formula  space group  case  functional  remark  result  measured
AlB4N5  I-4  -  GGA-PBEsol  without LO-TO splitting  top zone-centre optical mode 1034 cm-1  -
Ca6Al2C  C2/m  -  GGA-PBEsol  without LO-TO splitting  top zone-centre optical mode 431 cm-1  -
Ba2BiSbO2Te3  Cm  -  r2SCAN meta-GGA  -  D_calc 6.189 g/cm³; average nearest-neighbor distance 2.528 Å; a-axis lattice constant 14.62 Å; b-axis lattice constant 4.380 Å; length of lattice vector c 10.10 Å; conventional unit-cell parameter β 122.2 degrees  -
triclinic Mg4Si3GeN8  P1  -  GGA-PBEsol  -  volume 11 Å3/atom  -
trigonal TaWS2Se2  P3m1  (0001) plane strained biaxially by +1%  DFT-LDA  -  density of states N(E) averaged over approximately E_F ± 0.2 eV 0.448 states/eV per atom  -
cubic WMnFeAl  F-43m  (001) plane strained biaxially by -1%  SevenNet-0 (machine-learned potential)  -  lowest optical-branch frequency at the BZ center (negative for an imaginary mode) 142.5 cm-1  -
trigonal Ba2Au  P-3m1  -  HISS+SOC  -  volume 52 Å3/atom  -
tetragonal ordered In0.5Ga0.5N  I-42d  -  GGA-PBEsol  -  calculated electronic band gap 0.4 eV  In0.5Ga0.5N (alloy, wurtzite, P63mc): band gap = 1.75 eV (film, 295 K, optical absorption)
Ge2SiN4  Imma  -0.75% biaxial strain in the (001) plane  HSE06 hybrid DFT  -  calculated electronic band gap 3.6 eV  -
rhombohedral Zr2GaP  R-3m  -  HSE12  -  calculated electronic band gap 0.0 eV  -
HfPtPdCu  I-4m2  +2.4% biaxial strain in the (001) plane, other dimensions held  MACE-MPA-0 (machine-learned potential)  -  strain energy 21.09 meV atom⁻¹; average in-plane stress (tensile positive) 8.398 GPa  -
HfTi2VN4  P3m1  -  DFT-LDA  -  density of states N(E) averaged over approximately E_F ± 0.2 eV 0.489 states/eV per atom  -
rhombohedral SrTiO3  R-3  (10-10) plane strained biaxially by -1.5%  r2SCAN meta-GGA  -  lowest optical-branch frequency at the BZ center (negative for an imaginary mode) 140.5 cm-1; mean high-frequency relative permittivity 4.323; direction-averaged n(0) 2.079  unstrained SrTiO3 (Pm-3m): refractive index = 2.409 (single crystal, at 589 nm); unstrained SrTiO3 (perovskite, Pm-3m): electronic permittivity = 5.2
tetragonal Pd2AuAl  P4/mmm  -  DFT-LDA  -  θ_D from the mean sound velocity 290.6 K  -
monoclinic Cu2ZnY2Se5  Cm  fixed Cu2ZnIn2Se5 cell  r2SCAN+SOC  -  calculated lowest direct bandgap 1.030 eV  -
FeSi2  P4/mmm  -2.4% biaxial strain in the (001) plane  GGA-PBEsol  -  calculated electronic band gap 0.0 eV  unstrained FeSi2 (orthorhombic β, Cmce): band gap = 0.85 eV (298 K, direct)
trigonal KLiPdF6  P312  -  HSE06 hybrid DFT  doubtful  m_h* (harmonic average over directions) 6.886 m_0  -
trigonal ordered AlP0.5Sb0.5  P3m1  -  r2SCAN meta-GGA  without LO-TO splitting  top zone-centre optical mode 418 cm-1  -
orthorhombic ordered Nb0.5Ta0.5Mo2  Cmm2  -  GGA-PBEsol  -  lowest optical-branch frequency at the BZ center (negative for an imaginary mode) 65.84 cm-1; electron-phonon coupling constant λ 0.291; mean free path l_e of conduction electrons at room temperature 15.14 nm  -
PdPbF6  R-3  -  r2SCAN meta-GGA  -  length of lattice vector c 15.17 Å; D_calc 5.751 g/cm³; average nearest-neighbor distance 1.986 Å; smallest first-neighbour distance of lead 2.461 Å; maximum first-shell Pb–neighbour separation r_max 2.461 Å  -
tetragonal BaNiSn3  I4mm  (001) plane strained biaxially by +2%  HSE06 hybrid DFT  -  lowest optical-branch frequency at the BZ center (negative for an imaginary mode) 74.42 cm-1  -
rhombohedral Li2TiTeO6  R3  -  r2SCAN meta-GGA  -  mean high-frequency relative permittivity 3.934; direction-averaged n(0) 1.983; optical birefringence (extraordinary minus ordinary) -0.348  -
orthorhombic VCrB2  Amm2  under an applied pressure of 10 GPa  GGA-PBEsol  -  lowest optical-branch frequency at the BZ center (negative for an imaginary mode) 290.1 cm-1  -
monoclinic Pb4Se2TeS  Cm  -  DFT-LDA  -  isotropic shear modulus μ (Hill approximation) 31.68 GPa; Young's modulus E in the Hill approximation 79.73 GPa; ω_max(Γ) of the simulation cell 176.5 cm-1; alloy formation enthalpy from the C2/m parent compounds Pb2SeTe and Pb2SeS 6.087 meV atom⁻¹; Poisson's ratio (Hill) 0.258; v_L (polycrystal) 3.357 km s⁻¹  -
tetragonal HfNbMo6  P4/mmm  -  GGA-PBEsol  -  ρ(300 K) 6 μΩ·cm  -
rhombohedral AlBN2  R3m  under an applied pressure of 6 GPa  PET-OMat-S (machine-learned potential)  -  mean κ_lat (T = 300 K) 36.39 W/m·K; lattice contribution to the thermal conductivity normal to the c axis at room temperature 31.32 W/m·K; lattice thermal conductivity parallel to c (300 K) 46.53 W/m·K; orientation-averaged phonon thermal conductivity at room temperature for isotopically pure material 36.84 W/m·K  -
cubic IrSb3  Im-3  (111) plane strained biaxially by -1.6%  PET-MAD-S 1.6 (machine-learned potential)  -  mean κ_lat (T = 300 K) 14.27 W/m·K; lattice contribution to the thermal conductivity normal to the c axis at room temperature 14.24 W/m·K; lattice thermal conductivity parallel to c (300 K) 14.32 W/m·K; orientation-averaged phonon thermal conductivity at room temperature for isotopically pure material 14.38 W/m·K  unstrained IrSb3 (Im-3): thermal conductivity = 16 W/(m K) (300 K); unstrained IrSb3 (skutterudite, Im-3): thermal conductivity = 9 W/(m K) (300 K)
tetragonal ordered AlP0.75Sb0.25  I-42m  fixed Ga4P3Sb cell  M06-SX  -  calculated lowest direct bandgap 1.783 eV  -
orthorhombic ZnSiPSb  I212121  -  DD-RSH-CAM  -  calculated electronic band gap 1.0 eV  -
rhombohedral Hf3S2SeTe3  R3  (0001) plane strained biaxially by -1%  r2SCAN+D3(BJ)  -  lowest optical-branch frequency at the BZ center (negative for an imaginary mode) 64.24 cm-1  -
monoclinic AgInSeTe  Cc  -  DFT-LDA  -  formation energy from the elements -0.3 eV atom⁻¹  -
rhombohedral Ag3WO3F3  R3  -  HSE06 hybrid DFT  -  calculated lowest direct bandgap 3.735 eV; m_h* (harmonic average over directions) 2.497 m_0; isotropic shear modulus μ (Hill approximation) 8.11 GPa; Young's modulus E in the Hill approximation 22.94 GPa; elastic stiffness constant C11 71.88 GPa; elastic stiffness constant C12 50.20 GPa  -